TaNbC$_2$ (space group P$\bar{3}$m1, #164) by PET-OMAD-S (machine-learned potential) => E$_f$ -0.3 eV/atom
ditantalum silicide (Ta$_2$Si) (space group P$\bar{3}$m1, #164) by GGA-PBEsol => basal-plane resistivity scaling figure of merit (ρ$_{0λ}$) 13.20 10⁻¹⁶ Ω m², ρ × λ parallel to the c axis 18.95 10⁻¹⁶ Ω m²
titanium orthosilicate (TiSiO$_4$) (space group Cmmm, #65) by GGA-PBEsol (remark: doubtful) => lowest Γ-point phonon frequency excluding acoustic modes (imaginary reported as negative) 93.71 cm⁻¹
TaNbP2 (space group P-6m2) by LDA (VWN) => average DOS within approximately ±0.2 eV of the Fermi level 0.184 states/eV per atom, ⟨v$_F$⟩ 3.449 10⁵ m/s
zincblende boron monophosphide, uniaxially strained by +2.4% along [111], zero transverse strain by GGA-PBEsol => average nearest-neighbor distance ⟨d$_{NN}$⟩ 1.966 Å, shortest B–X distance (X in the first shell) 1.966 Å, d$_{max}$ from B to its first coordination shell 1.995 Å
Ag (space group Fm-3m) by r²SCAN => atomic volume 17 Å³ per atom [experiment: volume 16.87 Å³/atom (diffraction)]
RuCoSi (space group F$\bar{4}$3m, #216) by HSE06 => magnetic moment per atom 1.0 μ_B/atom
ScInAlN3 (space group P3m1), +2% uniaxial strain along [0001] by GGA-PBEsol => Hill shear modulus 120.5 GPa, Young's modulus E in the Hill approximation 301.3 GPa, C11 397.8 GPa, C12 130.7 GPa, C13 80.51 GPa
GaAl$_3$N$_4$ (space group I$\bar{4}$2m, #121), under biaxial strain of -4.5% in the (100) plane by AM05 (remark: doubtful) => electron effective mass 0.38 m_0
rocksalt tantalum(IV) carbide by GGA-PBEsol => atomic volume 11 Å³ per atom [experiment: volume 11.04 Å³/atom (diffraction)]
α-elemental tin (space group Fd$\bar{3}$m, #227), under biaxial strain of -0.5% in the (001) plane by GGA-PBEsol => average DOS within approximately ±0.2 eV of the Fermi level 0.067 states/eV per atom, Hill shear modulus 21.82 GPa, Young's modulus E in the Hill approximation 56.05 GPa, Poisson's ratio (Voigt–Reuss–Hill average) 0.284, polycrystalline longitudinal sound velocity 3.567 km s⁻¹, transverse sound velocity v$_t$ of the polycrystalline aggregate 1.959 km s⁻¹ [experiment: unstrained Sn (I41/amd): shear modulus 18.4 GPa (cast), Poisson's ratio 0.34 (polycrystal, rolled), longitudinal speed of sound 3.32 km/s (293 K, isotropic solid), transverse speed of sound 1.67 km/s (298 K); unstrained Sn (body-centred tetragonal, I41/amd): Young's modulus 55 GPa]
Ca$_2$ZnN$_2$ (space group I4/mmm, #139) by GLLB-SC => m$_h$* (harmonic average over directions) 1.233 m_0